Calculated properties

Calculations on Zn2SrGeSi (I4mm) with r2SCAN yield a volume of 19.6 Å^3/atom. With r2SCAN, we obtain for Nb4MoTa3Hf4 (I4mm) a formation energy from the elements of 0.05 eV atom⁻¹. Calculations on monoclinic Y2O3(001) surface (C2/m) (5.6 Å thin film) with r2SCAN yield a surface energy per unit area of 2.02 J/m^2. Measurements on Y2O3 (monoclinic, C2/m) find a mean surface energy of 2.78 J/m² (surface enthalpy). With OFR2, we obtain for neutral V_Sc (next to 4 S and 2 Se) in ordered ScSe0.25S0.75 (Pm-3m) (32 atoms per supercell, pure elements as reference) (remark: doubtful: it includes the strain energy of another functional's geometry) an energy of formation of 0.55 eV. Calculations on the (010) surface of In3Ga2PSb4 (Imm2) (8.8 Å film) with LDA yield an IP of 4.55 eV. Calculations on Zn3CuAu2Sc3 (P-62m) with PBEsol yield a volume of 17.0 Å^3/atom. Calculations on W5Nb2C2N5 (P-6m2) with LDA (remark: doubtful: it includes the strain energy of another functional's geometry) yield a formation energy from the elements of -0.80 eV atom⁻¹. Calculations on neutral Mg_Y (12-fold site) in Sn2YMg (I-42m) (32-site supercell) with PBEsol yield a N(E) within ~0.4 eV of E_F of 0.311 states/eV per atom. Calculations on ordered ZnS0.4Se0.2Te0.4(010) surface (Cm) (4.0 Å thin film) with r2SCAN yield a calculated VBM–CBM gap of 3.11 eV. With HSE06, we obtain for the (010) surface of HfZr3S6 (C2/m) (10.7 Å film) an electron work function of 3.95 eV. Calculations on GaY6Te5(010) surface (C2/m) (12.8 Å thin film) with HSE06 yield a N(E) within ~0.2 eV of E_F of 0.519 states/eV per atom. Calculations on a sheet of ZrPt2Se5Te (Cm) (2 layers) with HSE06+D3 yield a calculated VBM–CBM gap of 1.05 eV. With HSE06+D3(BJ), we obtain for a nanosheet of InSbSSe2 (P3m1) (1L nanosheet) (remark: doubtful) an E_vac − E_CBM of 4.32 eV. Calculations on neutral V_S in InSc8S4 (I4/m) (26 atoms per supercell, pure elements as reference) with r2SCAN+rVV10 (remark: doubtful: it includes the strain energy of another functional's geometry) yield an energy of formation of 4.75 eV. With HSE06, we obtain for MgZn3O4 (Cc) a calculated widest gap in the density of states around E_F of 3.114 eV and a calculated gap between the highest occupied and lowest unoccupied levels of 3.114 eV. Experiment gives MgZn3O4 (alloy, P63mc) a band gap of 3.83 eV (film, optical absorption). Calculations on ordered CdGeP1.5As0.5 (C2) with PET-OMat-S+D3(BJ) (machine-learned potential) yield a volume of 23.0 Å^3/atom. Calculations on the (100) surface of MnFeSn4 (I422) (9.7 Å film) with HSE06 yield a magnetic moment of 1.05 μB/atom. With HSE06, we obtain for KTaO3 (Pm-3m) a cell length a of 3.988 Å, a mass per unit volume of 7.018 g cm⁻³, a ⟨d_NN⟩ of 2.159 Å and an average distance between Ta and its 6 nearest neighbours of 1.994 Å. Measurements on it find a = 3.989 Å (perovskite, cubic or pseudocubic cell) and a density of 7.012 g/cm³ (cubic perovskite). With HSE06, we obtain for PtFe2Ta(100) surface (I-4m2) (7.4 Å thin film) (remark: doubtful) an electron work function of 4.49 eV. With HISS, we obtain for a (11-20)-oriented film of Ga2Ir2ScMg (approx. thickness 9 Å, Al instead of the outermost Ga) a calculated VBM–CBM gap of 0.00 eV. Calculations on CrCs2F6(110) surface (Fm-3m) (12.6 Å thin film) with r2SCAN+rVV10 yield a largest single-site spin moment (m_max) of 1.710 μB. Calculations on the (100) surface of ThPt2B2C (I4/mmm) (7.6 Å film) with r2SCAN yield a surface energy per unit area of 2.16 J/m^2. Calculations on In substituting for Zn in KZnSb (P-6m2) (1 in 8) with PBEsol yield a substitutional energy of 0.70 eV. With HSE06, we obtain for Ni3Pt2(110) surface (I4/mmm) (7.6 Å thin film) a calculated VBM–CBM gap of 0.00 eV.